CuSnTe2 (copper tin telluride) (R-3m) / MACE-MPA-0 (machine-learned potential) (remark: without LO-TO splitting) / top zone-centre optical mode 121 cm-1
Ag2HgGeTe4 (I-4), +1.5% biaxial strain in the (001) plane, other dimensions held / MACE-MPA-0 (machine-learned potential) (remark: without LO-TO splitting) / top zone-centre optical mode 167 cm-1
Heusler TiRu2Al (Fm-3m) / DFT-HSE06 (remark: without LO-TO splitting) / top zone-centre optical mode 332 cm-1
Al2B3N5 (I-4m2), under 4 GPa pressure / DFT-PBEsol (remark: without LO-TO splitting) / top zone-centre optical mode 1131 cm-1
FePdCu2 (P4mm), +2% uniaxial strain along [100], other dimensions held / DFT-r2SCAN (remark: without LO-TO splitting) / top zone-centre optical mode 244 cm-1
Sn2SSe (I41/amd), at 2 GPa / PET-MAD-S 1.6 (machine-learned potential) (remark: without LO-TO splitting) / top zone-centre optical mode 174 cm-1
AcLuSe3 (Cmcm) / DFT-r2SCAN (remark: without LO-TO splitting) / top zone-centre optical mode 212 cm-1
rock salt ScN (Fm-3m) / SOGGA (remark: without LO-TO splitting) / top zone-centre optical mode 313 cm-1; vs experiment: ScN (Fm-3m): highest zone-centre phonon = 340.7 cm⁻¹ (film, spectroscopic ellipsometry)
Li3Ag2AuF6 (lithium silver gold fluoride) (C2/m) / HISS+SOC (remark: without LO-TO splitting) / top zone-centre optical mode 556 cm-1
intermetallic RuGa2Al6 (P-62m) / DFT-PBEsol (remark: without LO-TO splitting) / top zone-centre optical mode 331 cm-1
MgTlO6Br (P312), lattice parameters set to MgTlO6I values / DFT-PBEsol (remark: without LO-TO splitting) / top zone-centre optical mode 569 cm-1
CuSc2InN (copper scandium indium nitride) (P4/mmm) / MACE-MPA-0 (machine-learned potential) (remark: without LO-TO splitting) / top zone-centre optical mode 357 cm-1